Calculated properties

Within PET-OMat-S (machine-learned potential), a freestanding sheet of Cd1 H2 O2 (+1% biaxial strain in its plane) (remark: without LO-TO splitting) is found to have an ω$_{max}$(Γ) of 3783 cm^-1.
Within GGA-PBE, ScNbO4 (P-4m2) (at 4 GPa) (remark: without LO-TO splitting) is found to have an ω$_{max}$(Γ) of 653 cm^-1.
rock-salt vanadium carbide (#225) was studied in r²SCAN (remark: without LO-TO splitting), where its ω$_{max}$(Γ) equals 528 cm^-1.
tetragonal ZrHf$_4$N$_5$ (zirconium hafnium nitride) (#87) was studied in MACE-MPA-0 (machine-learned potential) (remark: without LO-TO splitting), where its ω$_{max}$(Γ) equals 486 cm^-1.
GaAl3N4 (P-43m) (-1.6% biaxial strain in the (001) plane) was studied in GGA-PBEsol (remark: without LO-TO splitting), where its ω$_{max}$(Γ) equals 721 cm^-1.
hexagonal Bi1 F1 Te1 (#186) was studied in rVV10 (remark: without LO-TO splitting), where its ω$_{max}$(Γ) equals 202 cm^-1.
tetragonal magnesium chloride (#136) was studied in GGA-PBEsol (remark: without LO-TO splitting), where its ω$_{max}$(Γ) equals 316 cm^-1.
Within EDIP (force field), silicon-XII (remark: doubtful: it relaxed to a cell whose proportions differ from the given one's by over 8%; without LO-TO splitting) is found to have an ω$_{max}$(Γ) of 588 cm^-1. When Si (diamond cubic, Fd-3m) is measured, the highest zone-centre phonon is 520 cm⁻¹ (single crystal, micro-Raman).
Within MACE-MPA-0 (machine-learned potential), a freestanding sheet of lead selenide (+1% biaxial strain in its plane) (remark: without LO-TO splitting) is found to have an ω$_{max}$(Γ) of 164 cm^-1.
Within GGA-PBEsol, Mg2CdZnO4 (P4/mmm) (remark: without LO-TO splitting) is found to have an ω$_{max}$(Γ) of 554 cm^-1.
LiCl (P63mc) was studied in GGA-PBEsol (remark: without LO-TO splitting), where its ω$_{max}$(Γ) equals 373 cm^-1. When LiCl (Fm-3m) is measured, the highest zone-centre phonon is 201 cm⁻¹ (film, far-infrared transmission).
Within GGA-PBE, potassium chloride (remark: without LO-TO splitting) is found to have an ω$_{max}$(Γ) of 126 cm^-1. In the lab, it shows a highest zone-centre phonon of 145.4 cm⁻¹.
orthorhombic Ba$_2$ZrTiO$_6$ (barium zirconium titanium oxide) (#38) (-2% biaxial strain in the (100) plane) was studied in PET-MAD-S 1.6+D3(BJ) (machine-learned potential) (remark: without LO-TO splitting), where its ω$_{max}$(Γ) equals 675 cm^-1.
Within LDA, YAlO3 (R-3c) (+1.5% biaxial strain in the (0001) plane) (remark: without LO-TO splitting) is found to have an ω$_{max}$(Γ) of 759 cm^-1.
trigonal Al1 B1 N2 (#156) was studied in GGA-PBEsol (remark: without LO-TO splitting), where its ω$_{max}$(Γ) equals 1200 cm^-1.
Within GGA-PBEsol, rhombohedral C2 Si1 Zr1 (#160) (+1.2% biaxial strain in the (0001) plane) (remark: without LO-TO splitting) is found to have an ω$_{max}$(Γ) of 758 cm^-1.